Simulation summary

formula & symmetry & system & theory & remark & result & observed \\
\hline
SnCuPF & P4/mmm & neutral Cu vacancy, 32-atom cell, from the pure elements & PET-OMAD-S (machine-learned potential) & - & defect formation energy -0.21 eV & - \\
2H-BaMnO$_3$(11-20) & P6$_3$/mmc & 8.6 Å film & MACE-MPA-0 (machine-learned potential) & not the ground state & surface formation energy 0.86 J m⁻² & - \\
NbCo$_2$Al(110) & P4/mmm & 4.0 Å film & PBE & - & mean density of states in a window of roughly ±0.2 eV centred on E$_F$ 1.021 states/eV per atom & - \\
Hf2PdAl3 & R-3m & - & LAK & - & mean density of states in a window of roughly ±0.4 eV centred on E$_F$ 0.681 states/eV per atom & - \\
CaZrO$_3$(11-20) & P3m1 & 5.3 Å film & MACE-MPA-0 (machine-learned potential) & - & surface formation energy 1.00 J m⁻² & - \\
ordered PbS$_{0.8}$Se$_{0.2}$ & C2/m & neutral V$_{\mathrm{S}}$ (site 1 of 2), 30-atom cell, from the pure elements & PET-OMAD-S (machine-learned potential) & - & defect formation energy 2.09 eV & - \\
Li$_8$Ag$_4$BiSb$_3$ & P-43m & - & MACE-MPA-0 (machine-learned potential) & - & ΔE$_f$ -0.43 eV per atom & - \\
ordered Si$_{0.25}$Ge$_{0.75}$ & R3m & - & PBE & - & V/N 23.0 Å3/atom & - \\
Na$_2$Mn$_3$O$_7$ & P-1 & - & PBEsol & - & cell parameter a 6.714 Å; unit-cell edge length b 6.782 Å; length of lattice vector c 7.507 Å & a = 6.604, b = 6.851, c = 7.527 Å (synchrotron powder XRD, on the paper's own axes) \\
ordered In$_{0.25}$Ga$_{0.75}$Se & Pm & - & PET-OMat-S+D3(BJ) (machine-learned potential) & - & Voigt–Reuss–Hill shear modulus 18.15 GPa; Hill-averaged Young's modulus 45.54 GPa; ω$_{max}$(Γ) of the simulation cell 286.0 1/cm; excess enthalpy over a mechanical mixture of R3m InSe and R3m GaSe 14.09 meV atom⁻¹ & - \\
α-ZrSi & Pnma & W substituting for Zr, 25% W & r²SCAN & - & mean density of states in a window of roughly ±0.4 eV centred on E$_F$ 0.461 states/eV per atom & - \\
SnSi$_2$Ge$_3$ & Cm & - & GFN1-xTB (tight binding) & - & V/N 24.4 Å3/atom & - \\
Ga2AlAs3 & P3m1 & - & PBE & - & cell parameter a 4.072 Å; length of lattice vector c 9.965 Å; mass density 4.540 g cm⁻³; average nearest-neighbor distance 2.490 Å; shortest interatomic distance 2.484 Å & - \\
ordered Pt$_2$Ge$_{0.5}$Si$_{0.5}$ & C2/m & - & PBEsol & - & ΔE$_f$ -0.57 eV per atom & - \\
InGa3Se3S & P3m1 & Hg substituting for Ga (next to 1 Ga and 3 Se), 16.7% Hg & PBE+D3(BJ) & doubtful & length of lattice vector c 16.06 Å & - \\
Ga2PSb & - & (11-20) film, about 8 Å thick, with Bi for the outermost Sb & PBE & - & calculated direct gap E$_g$,dir 1.100 eV & - \\
Cu3Sn & P63/mmc & Co substituting for Cu, 8.33% Co & LDA & doubtful & net μ$_{spin}$ per cell 0.456 μB; maximum site-projected spin moment 0.410 μB & - \\
La2SnS5 & Pbam & (100) surface, 4.0 Å film & PBE & - & surface formation energy 0.43 J m⁻² & - \\
WTaTe$_4$ & P-6m2 & Sc$_{\mathrm{W}}$, 11.1% Sc & LAK & - & mean density of states in a window of roughly ±0.4 eV centred on E$_F$ 0.422 states/eV per atom & - \\
Bi2InSbTe3Se3 & Cm & - & PBE+D3(BJ) & - & ΔE$_f$ -0.28 eV per atom & - \\
rock-salt SrTe(110) & - & 4.8 Å film & PW91 & doubtful: it includes the strain energy of another functional's geometry & surface formation energy 0.47 J m⁻² & - \\
HfZr$_2$N$_3$(10-10) & P-3m1 & 5.5 Å film & PBEsol & - & work function Φ 3.82 eV & - \\
MgY$_2$C$_2$ & P-6m2 & - & LDA & doubtful: it includes the strain energy of another functional's geometry & ΔE$_f$ 0.28 eV per atom & - \\
B2 KCl(110) & Pm-3m & 10.6 Å film & r²SCAN & - & surface formation energy 0.24 J m⁻² & KCl (Fm-3m): mean surface energy 0.11 J/m² (298 K) \\
L12 AuCu3 & Pm-3m & - & PBE & - & V/N 13.7 Å3/atom & volume 13.08 Å³/atom (diffraction) \\
zinc-blende BP & F-43m & (110) surface, 4.8 Å film & revPBE & doubtful: it includes the strain energy of another functional's geometry & surface formation energy 1.86 J m⁻² & - \\
TaPO(010) & P2$_1$/c & 8.5 Å film & PBE & - & work function Φ 4.50 eV & - \\
Be$_2$ZnCdSe$_3$Te & Pmm2 & - & SevenNet-l3i5 (machine-learned potential) & - & V/N 23.2 Å3/atom & - \\
3R-WS$_2$ & - & 2D form, 1 layer & PBE+D3(BJ) & - & conduction band minimum below the vacuum level 3.76 eV & - \\
antifluorite Li$_2$S(111) & - & 6.6 Å film & TPSS & - & conduction band minimum below the vacuum level 1.03 eV & - \\
Pd & Fm-3m & - & r²SCAN & - & cell parameter a 3.914 Å & a = 3.89 Å (fcc, 298 K) \\
SrLiAl & P6$_3$/mmc & - & PBEsol & - & V/N 27.6 Å3/atom & - \\